DFT results

crystal	space group	lab value	method	result
Na5AgCl6	C2/m, monoclinic	-	r²SCAN	closest Ag–Cl contact distance 2.79 Å; closest Na–Cl contact distance 2.79 Å
LaNiSn	P-62m, hexagonal	-	r²SCAN	La 5d partial density of states at the Fermi level per eV per La atom 0.26; La 4f partial density of states at the Fermi level per eV per La atom 0.025; Ni 3d partial density of states at the Fermi level per eV per Ni atom 0.19; Sn 5s partial density of states at the Fermi level per eV per Sn atom 0.021; Sn 5p partial density of states at the Fermi level per eV per Sn atom 0.13
Sr3Ir4Ga2	C2/m, monoclinic	-	r²SCAN	unscreened intraband plasma energy 2.27 eV; lowest bare plasma energy over all polarisations 1.30 eV; lowest plasmon energy 11.92 eV; solar absorptivity of the opaque material 52 %; visible light transmittance of a 10 nm film 31 %; spectral extent of optical hyperbolicity 0.00 eV
Os2Ge3	Pbcn, orthorhombic	-	r²SCAN	average electron effective mass 0.47 m_0
CaScAg2	P4/mmm, tetragonal	-	r²SCAN	mean Bader atomic volume of calcium 15.2 Å3; mean Bader atomic volume of scandium 12.2 Å3; mean Bader atomic volume of silver 31.0 Å3
H2I3	Fdd2	-	r²SCAN+rVV10	bulk resistivity times mean free path along the axis where the product is largest 75.1 ×10⁻¹⁶ Ω m²
La3YO6	R-3, rhombohedral	-	HSE06	calculated bandgap energy 5.38 eV
EuAlF6	Fm-3m, cubic	-	r²SCAN shifted to the HSE06 gap	n_∞ 1.34; ε_inf 1.80; refractive index at a wavelength of 589 nm 1.35; Abbe number 120; direct absorption edge (α = 1 μm⁻¹) 5.27 eV; calculated onset energy in excess of the band gap E_g 0.08 eV
CsCuPuTe3	Cmcm	-	r²SCAN+rVV10	E_f -1.03 eV atom⁻¹
FeGaCm3S7	P63, hexagonal	-	r²SCAN	occupation number n_5f per Cm atom 7.1; occupied Cm 5f band center relative to the VBM -3.37 eV; S 3p orbital occupancy per atom 4.7; centroid of the occupied S 3p PDOS (E_VBM = 0) -3.23 eV
trititanium aluminide	Pm-3n, cubic	Ti3Al (P63/mmc): volume 16.72 Å³/atom (300 K, diffraction)	r²SCAN	volume 16.8 Å3/atom
La4Pd3Pt	Pmm2, orthorhombic	-	r²SCAN	elastic tensor component C11 101 GPa; elastic tensor component C12 61.6 GPa; elastic tensor component C13 58.1 GPa; elastic tensor component C22 96.3 GPa; elastic tensor component C23 72.0 GPa; elastic tensor component C33 93.0 GPa
HgOs2F11	C2/m, monoclinic	-	r²SCAN	E_f -1.83 eV atom⁻¹
R-phase nickel titanium	P-3, trigonal	-	r²SCAN	closest Ti–Ni contact distance 2.40 Å
BaMgSn3	I-4m2	-	r²SCAN	interband contribution to ε_2 at 0.5 eV 8.6; interband contribution to ε_2 at 0.75 eV 33; interband contribution to ε_2 at 1 eV 37; interband contribution to ε_2 at 1.25 eV 34; interband contribution to ε_2 at 1.5 eV 29; interband contribution to ε_2 at 2 eV 27
La5Bi4S	Immm, orthorhombic	-	r²SCAN+rVV10	closest La–S contact distance 3.09 Å; closest La–Bi contact distance 3.23 Å
YFe4Sn6	I-42m, tetragonal	-	r²SCAN	total magnetic moment per atom 0.84 μB/atom
LaCuGe3	P2/m	-	r²SCAN	color coordinate L* 79; a* coordinate in CIELAB color space 1; CIELAB b* 1; C* (CIELAB color) 1
Ta3Mn4Al	P4/mmm, tetragonal	-	r²SCAN	log-log slope of magnetic moment versus volume 0.96; bulk modulus under hydrostatic loading 173 GPa
In2Ga3As3S3	Pmm2, orthorhombic	-	r²SCAN+rVV10	average electron effective mass 0.14 m_0
Pd3Pt4Cu	C2/m, monoclinic	-	r²SCAN	color coordinate L* 89; a* coordinate in CIELAB color space 0.00; CIELAB b* 4; C* (CIELAB color) 4
Er2Te4SO14	P-1, triclinic	-	r²SCAN	sulfur electric field gradient (V_zz) -1.36 ×10²¹ V/m²; η of the EFG at S 0.48; magnitude of C_Q(S) 2.28 MHz; highest-frequency S NQR line 1.18 MHz
Y2RhPtAl4	Amm2, orthorhombic	-	r²SCAN	Al 3p orbital occupancy per atom 2.2; centre of gravity of the occupied Al 3p states with respect to the Fermi energy -2.92 eV
BaAs2S4	P1	-	r²SCAN+rVV10 shifted to the HSE06 gap	refractive index (589 nm, 46° from c) 2.42; principal refractive index at 589 nm (axis close to the bc-plane normal) 2.71; refractive index for 589 nm light polarised at an angle of 34° to the b-axis 2.79
SrNiSnAs	Cmcm, orthorhombic	-	r²SCAN	bare plasma frequency ω_pl 3.76 eV; √⟨v_F²⟩ 4.74 ×10⁵ m/s; bulk resistivity × electron mean free path 18.5 ×10⁻¹⁶ Ω m²; ħω_p,min 2.88 eV; highest plasma frequency ω_p in any direction 4.35 eV; resistivity–mean free path product along the best axis 14.6 ×10⁻¹⁶ Ω m²
L12 ScGa3	Pm-3m	-	r²SCAN	E_f -0.51 eV atom⁻¹
Tl2PbHgCl4	C2/m	-	r²SCAN+rVV10 shifted to the HSE06 gap	refractive index (589 nm, 24° from c) 2.28; refractive index at 589 nm in a direction 44° from the a axis 2.50; refractive index n_b at 589 nm 2.51
BWO	Pca21, orthorhombic	-	r²SCAN	O 2p orbital occupancy per atom 4.9; centroid of the occupied O 2p PDOS (E_VBM = 0) -2.63 eV
SrCo2Sb2	I4/mmm, tetragonal	-	r²SCAN	density of states at the Fermi level with spin-orbit coupling 0.45 per eV per atom
LaRh6P4	P-6m2, hexagonal	-	r²SCAN	bare plasma frequency ω_pl 2.75 eV; √⟨v_F²⟩ 3.03 ×10⁵ m/s; bulk resistivity × electron mean free path 21.6 ×10⁻¹⁶ Ω m²; ħω_p,min 2.50 eV; highest plasma frequency ω_p in any direction 3.19 eV; resistivity–mean free path product along the best axis 16.7 ×10⁻¹⁶ Ω m²
Eu2RhPdGa4	Amm2, orthorhombic	-	r²SCAN	bulk resistivity times mean free path along the axis where the product is largest 17.3 ×10⁻¹⁶ Ω m²; spin polarization P of the electric current -33 %
ScZr3Ni8	R3m, rhombohedral	-	r²SCAN	Sc 3d orbital occupancy per atom 1.9; centre of gravity of the occupied Sc 3d states with respect to the Fermi energy -2.46 eV; Zr 4d orbital occupancy per atom 3.2; centre of gravity of the occupied Zr 4d states with respect to the Fermi energy -2.70 eV; Ni 3d orbital occupancy per atom 8.8; centre of gravity of the occupied Ni 3d states with respect to the Fermi energy -2.30 eV